In experiments on CoPd3 (phase not stated), the saturation moment per atom is 0.85 μB (extrapolated to 0 K and infinite field, magnetic induction). With GGA-PBEsol, we obtain for CoPd3 [P4/nmm] a net magnetic moment μ of 0.61 μB/atom.
Calculations on Y2Pt2In [P4/mbm] with rMS-RPBEl yield a ΔH_f of -1.10 eV per atom.
In the lab, unstrained Na2UF8 (I4/mmm) shows a = 5.27, c = 11.2 Å (single crystal, X-ray diffraction). Calculations on Na2UF8 [I4/mmm] (+3.6% biaxial strain in the (001) plane) with HSE06 hybrid DFT yield an a of 5.811 Å, a unit-cell edge length c of 10.35 Å, a theoretical density of 4.146 g/cm³, a mean nearest-neighbor separation of 2.174 Å, a shortest F nearest-neighbour distance of 2.105 Å and a longest F bond length in the first coordination shell of 2.105 Å.
With HSE06 hybrid DFT, we obtain for ordered Ga0.5Al0.5P0.625As0.375 [Pmm2] (under 8 GPa) (remark: doubtful) an optical constant k at λ = 193 nm of 3.043.
When InSb0.5As0.5 (alloy, zinc blende, F-43m) is measured, the band gap is 0.11 eV (film, 5 K, magneto-infrared transmission). Calculations on ordered InSb0.5As0.5 [P-4m2] (uniaxial ε_[110] = +1%, ε_⊥ = 0) with revTPSS yield a theoretical band gap of 0.00 eV.
Calculations on Al5Ni4Ti [P4/mmm] with GGA-PBEsol yield a frequency of the lowest Γ-point optical mode (negative values denote imaginary frequencies) of 94.63 cm-1, a reflectance at 589 nm of 49.80 %, a n at 589 nm of 2.383, an optical constant k at λ = 589 nm of 2.746, a n at 193 nm of 1.618 and an optical constant k at λ = 193 nm of 2.300.
Calculations on ordered Mg0.5Cd0.5S [P-4m2] with DFT-LDA yield an elastic Debye temperature θ_D of 260.0 K.
With r2SCAN meta-GGA, we obtain for InNiIrMg [F-43m] an average DOS within approximately ±0.2 eV of the Fermi level of 0.462 states/eV per atom, a ⟨v_F⟩ of 5.147 10⁵ m/s, a modulus of rigidity (Hill average) of 36.64 GPa, a VRH Young's modulus of 101.8 GPa, a c11 of 161.2 GPa and a c12 of 147.8 GPa.
Calculations on Mo5Ti3 [P4/mmm] with EAM (force field) (remark: without LO-TO splitting) yield a highest-frequency Γ mode without LO–TO splitting of 268 cm-1.
With r2SCAN meta-GGA, we obtain for FeTi2Ge2 [P4/mbm] an average DOS within approximately ±0.2 eV of the Fermi level of 0.475 states/eV per atom, a spin polarization near E_F of -2.19 % and a maximum atom-resolved spin moment of 2.619 μ_B.
With GGA-PBEsol, we obtain for In2PdBr4Cl2 [I4/mmm] (uniaxial [001] strain of -1.5%) a V/N of 26.5 A^3/atom.
With r²SCAN+D3(BJ), we obtain for SnVW2S8 [Imm2] (-2.25% (010) biaxial strain, out-of-plane dimension fixed) a mean nearest-neighbor separation of 2.401 Å, a shortest S nearest-neighbour distance of 2.359 Å and a longest S bond length in the first coordination shell of 2.509 Å.
Calculations on Al2Ga6N5Sb3 [R3m] with PET-OMAD-S (machine-learned potential) (remark: without LO-TO splitting) yield a highest-frequency Γ mode without LO–TO splitting of 689 cm-1.
With MACE-MPA-0 (machine-learned potential), we obtain for Sc3Pd2Cu [P-3m1] a frequency of the lowest Γ-point optical mode (negative values denote imaginary frequencies) of 54.34 cm-1.
Calculations on Co7Mo [P-6m2] with SevenNet-l3i5 (machine-learned potential) yield a ΔH_f of -0.02 eV per atom.
With r2SCAN meta-GGA, we obtain for Ni3Co [P4/nmm] (remark: without LO-TO splitting) a highest-frequency Γ mode without LO–TO splitting of 296 cm-1.
With SCAN+rVV10, we obtain for Bi2Mn6P [P-62m] a V/N of 17.0 A^3/atom.
With HSE06 hybrid DFT, we obtain for HP3-SiS2 (under 3 GPa) a theoretical lowest direct band-gap energy E_dir of 3.872 eV and a direction-averaged hole mass m_h (harmonic mean) of 0.966 mₑ.
With GGA-PBEsol, we obtain for InAlAgLiS4 [I-4] ([001]–[100] shear strain: +1.5%) an electron band mass of 0.26 mₑ.
Calculations on Pd3Cd [Pm-3m] with PET-OMAD-S (machine-learned potential) yield a V/N of 15.5 A^3/atom.
Calculations on Pd3Rh3ScY5 [Imm2] with GGA-PBEsol yield a V/N of 19.5 A^3/atom.
Calculations on ordered W0.5Mo0.5Te2 [Amm2] with HSE06 hybrid DFT yield a theoretical band gap of 1.39 eV.
With M11, we obtain for AlKSTe [I2_12_12_1] a theoretical lowest direct band-gap energy E_dir of 8.241 eV.
With GGA-PBEsol, we obtain for Ni2Li [Imma] an average DOS within approximately ±0.4 eV of the Fermi level of 0.974 states/eV per atom, a spin polarization near E_F of -44.20 %, a highest Γ-point phonon frequency of the simulation cell of 550.1 cm-1 and a maximum atom-resolved spin moment of 0.442 μ_B.
Calculations on CO2 [Pbcn] (under 6 GPa) with HSE06+D3 yield a theoretical band gap of 8.68 eV.
Calculations on C14H8Hg2I4S6 [P-1] ((001) plane strained biaxially by +1.5%) with rVV10 (remark: doubtful) yield a direction-averaged hole mass m_h (harmonic mean) of 1.636 mₑ.
With BEEF-vdW, we obtain for RhNi3Ag2 [Amm2] an average DOS within approximately ±0.2 eV of the Fermi level of 1.353 states/eV per atom, a spin polarization near E_F of -67.06 % and a maximum atom-resolved spin moment of 0.656 μ_B.
Calculations on ordered AuAl0.5In0.5S2 [P222_1] with PET-MAD-S 1.6 (machine-learned potential) (remark: without LO-TO splitting) yield a highest-frequency Γ mode without LO–TO splitting of 466 cm-1.
With GGA-PBEsol, we obtain for Y5ScFe2O2 [Amm2] (remark: doubtful) a theoretical density of 5.782 g/cm³, a mean nearest-neighbor separation of 2.412 Å, an a of 8.659 Å, a b of 3.540 Å, a unit-cell edge length c of 11.87 Å and an average of the 8 shortest interatomic distances from the Fe site of 2.836 Å.
With AFQMC, we obtain for BaSrSbI [R3m] an energy of cohesion of 3.530 eV per atom.
Calculations on SbAlAs2 [P3m1] with r2SCAN meta-GGA yield a theoretical band gap of 0.00 eV.
With GGA-PBEsol, we obtain for AlInScN3 [P3m1] (uniaxial [0001] strain of +1.2%) an electron band mass of 0.26 mₑ.